{"compound": "Zr2VTe6", "space_group": "C2/m", "method": "r²SCAN+D3(BJ)", "volume [Å³ per atom]": 29}
{"compound": "Mg4In2N", "space_group": "I4_1/amd", "method": "MACE-MPA-0 (machine-learned potential)", "volume [Å³ per atom]": 18}
{"compound": "Li2GeS3 (lithium metathiogermanate)", "space_group": "Imm2", "method": "PBEsol", "volume [Å³ per atom]": 20}
{"compound": "Ca6HfSe6S2", "space_group": "I4/mmm", "method": "PBEsol", "volume [Å³ per atom]": 26}
{"compound": "ZrTiCoNiGe2", "space_group": "Pm", "method": "r2SCAN", "volume [Å³ per atom]": 15}
{"compound": "Be2AsN3", "space_group": "Cmc2_1", "method": "PBEsol+D3(BJ)", "volume [Å³ per atom]": 9}
{"compound": "SnGe2Si3C2", "space_group": "Cm", "method": "PBEsol", "volume [Å³ per atom]": 17}
{"compound": "SrCaAg", "space_group": "C2/m", "method": "PET-OMat-S (machine-learned potential)", "volume [Å³ per atom]": 36}
{"compound": "Sr3InAlSi2", "space_group": "Imm2", "method": "PET-MAD-S 1.6 (machine-learned potential)", "volume [Å³ per atom]": 29}
{"compound": "Ba2HgAsSb", "space_group": "P21/m", "method": "r2SCAN", "volume [Å³ per atom]": 37}
{"compound": "Hf2TiN2O3", "space_group": "Amm2", "method": "PBEsol", "volume [Å³ per atom]": 13}
{"compound": "hexagonal close-packed ruthenium", "method": "r2SCAN", "volume [Å³ per atom]": 13, "measured": "volume = 13.55 Å³/atom (diffraction)"}